Calculated properties

Experimentally, unstrained C (Fd-3m) has a volume of 5.67 Å³/atom (323 K, diffraction). According to LDA, diamond (carbon) (-1.5% biaxial strain in the (110) plane) has a volume per atom of 5.4 Å³ per atom.
At the SCAN+rVV10 level, Li1 N1 O1 Ti1 (Pmmn) (remark: doubtful: the cell isn't fully relaxed) shows a volume per atom of 9.0 Å³ per atom.
According to SevenNet-l3i5 (machine-learned potential), ordered HgSe0.4Te0.6 (R3m) (+1.5% uniaxial strain along [1-100], other dimensions held) (remark: without LO-TO splitting) has an ω_max(Γ) of 154 cm⁻¹.
At the rVV10 level, Hg7 S3 Te4 (Imm2) (remark: doubtful: it includes the strain energy of another functional's geometry) shows an E_form of -0.07 eV atom⁻¹.
According to HISS, O4 Pb1 Sr3 (Amm2) (+1.5% biaxial strain in the (100) plane) has a calculated minimum direct band gap of 3.133 eV.
At the rVV10 level, HfZrS3Se (Pm) (-2% uniaxial strain along [001]) shows a strain energy Es of 3.572 meV per atom and a uniaxial stress σ (positive in tension) of -2.416 GPa.
At the HSE level, N4 Nb1 Zr3 (I4/mmm) shows a mean density of states in a window of roughly ±0.2 eV centred on EF of 0.334 states/eV per atom.
According to SevenNet-l3i5 (machine-learned potential), S1 Se4 Sn2 Te3 Ti2 (P1) (+3.6% shear strain between [010] and [001]) (remark: without LO-TO splitting) has an ω_max(Γ) of 395 cm⁻¹.
At the GGA-PBEsol level, Gd2B (R-3m) (remark: without LO-TO splitting) shows an ω_max(Γ) of 390 cm⁻¹.
According to GGA-PBEsol, Nb1 Ni4 V1 (Cmmm) (remark: doubtful: it relaxed to a cell whose proportions differ from the given one's by over 8%) has a volume per atom of 12.0 Å³ per atom.
According to HSE, As1 Ga3 In1 P1 Sb2 (Pmm2) (-3% uniaxial strain along [001], other dimensions held) has a calculated Eg of 0.64 eV.
According to r²SCAN, Cu1 In4 Ir1 Sr2 (Amm2) has an E_form of -0.46 eV atom⁻¹.
At the GGA-PBEsol level, Ca2Rh3Ni (R-3m) (+1% uniaxial strain along [1-100]) shows a volume per atom of 16.6 Å³ per atom.
According to vdW-DF-cx, BaCu3 (R-3m) has a mean density of states in a window of roughly ±0.2 eV centred on EF of 0.454 states/eV per atom.
At the rVV10 level, F6 N1 O2 Ru1 (Cmmm) shows an E_form of -1.39 eV atom⁻¹.
According to HSE, C2 Ge2 Hf3 Ti1 (P3m1) has a calculated Eg of 0.00 eV.